NaB3H8 (Pmn21): theory against experiment

Volume. Calculations give 8.01 Å³/atom with r2SCAN+rVV10. In the lab it is 8.70 Å³/atom (173 K, diffraction).